Simulation summary

Formula; Symmetry; System; Functional; Calculated band-gap energy [eV]; experimental value
In2HfBr2I4; C2/m; +3% biaxial strain in the (100) plane; HSE06 hybrid DFT; 2.89; -
CoPt5Zn4; P4/mmm; -0.5% biaxial strain in the (001) plane; HSE06 hybrid DFT; 0.00; -
MgAl2GeO6; P-3m1; -; HSE06+D3(BJ); 1.62; -
Hf2Ge; I4/mcm; +0.5% uniaxial strain along [001]; r2SCAN+SOC; 0.00; unstrained Hf2Ge (I4/mcm): band gap = 0 eV (metallic, no gap)